Computed values

| Formula | Space group | Case | measured | Functional | Remark | Result |
|---|---|---|---|---|---|---|
| triclinic O7Sb4 | P-1, #2 | on the lattice of Bi4O7 | - | r2SCAN | - | lowest optical phonon frequency at Γ (imaginary shown as negative) -37.31 cm-1; orientationally averaged electronic relative permittivity εr,∞ 4.824; mean long-wavelength refractive index 2.196 |
| hexagonal AuBiIn | P63mc, #186 | - | - | HSE06 | without LO-TO splitting | ω_max(Γ) 119 cm-1 |
| monoclinic Bi3K4Pb2Sb | Cm, #8 | - | - | r2SCAN | - | average volume per atom 43.5 Å³ per atom |
| cubic SSe3Zn4 | P-43m, #215 | - | - | LDA | - | average volume per atom 20.7 Å³ per atom |
| monoclinic Ge2I6Sr | C2/m, #12 | - | - | rVV10 | without LO-TO splitting | ω_max(Γ) 155 cm-1 |
| WMoIrPt | Pmmm | - | - | r2SCAN | - | lowest optical phonon frequency at Γ (imaginary shown as negative) 89.98 cm-1 |
| cubic AuMgPdTi | F-43m, #216 | - | - | PBEsol | - | bulk elastic modulus 137 GPa |
| MgLiVO4 | Cmcm | at 10 GPa | MgLiVO4 (Cmcm) at ambient pressure: band gap = 3.43 eV (powder, UV-Vis diffuse reflectance) | LDA | - | calculated band gap Eg 3.40 eV |